First-principles data

Task: estimate the r²SCAN+rVV10 result for KLaCd₂Te₄ [P-3m1].
Answer: mean atomic volume 36.7 Å3/atom

Q: What does r²SCAN+rVV10 give for monoclinic As₂Te₃?
A: The mean atomic volume is 29.3 Å3/atom.
Measurements on As2Te3 (C2/m) find a volume of 28.45 Å³/atom (diffraction).

Task: estimate the r²SCAN+rVV10 result for Li3Se4 [P-1].
Answer: mean atomic volume 21.7 Å3/atom

Task: estimate the r²SCAN result for Y₂BiO [P4/nmm].
Answer: mean atomic volume 22.4 Å3/atom

Task: estimate the r²SCAN+rVV10 result for K₂NaSbSeS₃ [P2₁].
Answer: mean atomic volume 27.0 Å3/atom

Task: estimate the r²SCAN+rVV10 result for Cu₉Sc₅Se₁₂ [P2].
Answer: mean atomic volume 19.3 Å3/atom

Task: estimate the r²SCAN result for Li2Zr5N7 [C2/m].
Answer: mean atomic volume 11.6 Å3/atom

Q: What does r²SCAN give for Ta₇WGe₈As₈ [P4mm]?
A: The mean atomic volume is 16.8 Å3/atom.